Computed values

Crystal; Symmetry; System; expt.; Functional; Remark; Result
Pd2NiSb6; P-31m, #162; -; -; SCAN+rVV10; -; electronic density of states near the Fermi level (within about 0.2 eV) 0.384 states/eV per atom
NiCuSn6; R-3, #148; -; -; SevenNet-0 (machine-learned potential); without LO-TO splitting; maximum zone-center phonon frequency (no LO-TO splitting) 188 cm⁻¹
Cu2CrSe4; I-42m, #121; two-dimensional (2D) nanosheet, 2 layers; -; r2SCAN meta-GGA; -; IP 5.1 eV
Sc4AuSe3; P2/c; -; -; HISS; -; theoretical VBM–CBM gap 0.0 eV
Sc5RhPd4; P4/mmm, #123; -; -; DFT (PBEsol); -; bulk elastic modulus 130 GPa
LaYBiTe; R3m; Br substituting for Te, 1 in 7; -; rMS-RPBEl; -; electronic density of states near the Fermi level (within about 0.4 eV) 0.491 states/eV per atom
wurtzite ZnSe; P63mc; Re substituting for Zn, 1 in 24; -; DFT (PBEsol); doubtful: the moment doesn't fit the electron count, so bands are partly filled on this k-mesh; "net spin magnetic moment per cell 0.750 μB; largest single-site spin moment (m_max) 0.332 μB"
Ir2InO6; P-31m, #162; (11-20) surface, 5.1 Å film; -; HSE06 hybrid DFT; -; magnetic moment 0.3 μB per atom
PbS; P63/mmc, #194; -; PbS (Fm-3m): band gap 0.4 eV (298 K); HSEsol; -; theoretical VBM–CBM gap 0.2 eV
ScPtNiSn; F-43m; -; -; SOGGA; doubtful: it includes the strain energy of another functional's geometry; enthalpy of formation -0.8 eV atom⁻¹
thortveitite-type Sc2Ge2O7; C2/m, #12; (110) surface, 15.4 Å film; -; DFT-LDA; doubtful: it includes the strain energy of another functional's geometry; surface formation energy 1.1 J/m2
Ca2RhPt3Sn4; P-4m2, #115; -; -; rev-vdW-DF2; -; electronic density of states near the Fermi level (within about 0.4 eV) 0.471 states/eV per atom
TiPtSe3Te; P3m1, #156; neutral Se-on-Te antisite (Se_Te), 24-atom cell; -; r²SCAN+rVV10; -; electronic density of states near the Fermi level (within about 0.4 eV) 0.389 states/eV per atom
CsClF2; Pnnm; -; -; HSE06 hybrid DFT; -; theoretical lowest direct bandgap 5.998 eV
Ni2InSn; Pmm2; neutral In vacancy (next to 2 In, 6 Ni and 1 Sn), 24-atom cell, from the pure elements; -; MS1; doubtful: it includes the strain energy of another functional's geometry; ΔEf 1.9 eV
NbFe2; Fd-3m; neutral Nb-on-Fe antisite, 24-atom cell, Fe-rich; -; r2SCAN meta-GGA; -; ΔEf 0.6 eV
NiAs-type AuSn; -; Cr substituting for Au (Cr_Au), 1 in 16; -; optB88-vdW; doubtful; "electronic density of states near the Fermi level (within about 0.4 eV) 0.366 states/eV per atom; net spin magnetic moment per cell 4.352 μB"
Y2AuSi2; P4/mbm, #127; (100) surface, 10.2 Å film; -; r²SCAN+rVV10; -; work function 3.1 eV
IrPTe; Pbca, #61; (001) surface, 18.3 Å film; -; HSE06 hybrid DFT; -; theoretical VBM–CBM gap 1.1 eV
α-GeTe; -; Co substituting for Ge (Co_Ge), 1 in 16; -; r²SCAN+rVV10; doubtful: it includes the strain energy of another functional's geometry; substitutional energy 0.8 eV
Ir5CuAl4; P4/mmm, #123; (110) surface, 6.3 Å film; -; r2SCAN meta-GGA; -; work function 5.1 eV
In8PoS7Se4; P1; far pair; -; HSE06 hybrid DFT; -; "theoretical maximum gap around the Fermi energy 2.287 eV; theoretical occupied-unoccupied gap 2.287 eV; energy of the pair relative to the two isolated defects -0.045 eV"
Ca4Sb2N; I4/mmm; (100) surface, 11.8 Å film; -; r2SCAN meta-GGA; -; work function 3.8 eV
AgGaTe2; P21/c; -; AgGaTe2 (I-42d): volume 29.51 Å³/atom (diffraction); HSE06 hybrid DFT; -; average volume per atom 31 Å^3/atom
CrP2; -; (100) film, about 7 Å thick, with W for the outermost Cr; -; DFT (PBEsol); -; work function 4.6 eV
Pd8InSn2; Immm, #71; -; -; DFT (PBEsol); -; bulk elastic modulus 158 GPa
BaCaPt; P4/nmm, #129; (100) surface, 7.1 Å film; -; r²SCAN+rVV10; -; electronic density of states near the Fermi level (within about 0.2 eV) 0.340 states/eV per atom
Sn3Cd2S5; C2/m, #12; -; -; DFT (PBEsol); -; average volume per atom 22 Å^3/atom
MnCo2Ni4; Cm, #8; -; -; r2SCAN meta-GGA; -; average volume per atom 11 Å^3/atom
PdTi2Ge2; P4/mbm; (100) surface, 12.8 Å film; -; r2SCAN meta-GGA; -; surface formation energy 1.8 J/m2
Cd4HgS4Se; Cm, #8; neutral S vacancy defect (v_S) (site 2 of 4), 30-atom cell; -; optB88-vdW; -; "theoretical maximum gap around the Fermi energy 0.608 eV; theoretical occupied-unoccupied gap 0.608 eV"
Pd8AuIn2; Immm; (001) surface, 18.0 Å film; -; PET-OMat-S (machine-learned potential); -; surface formation energy 1.3 J/m2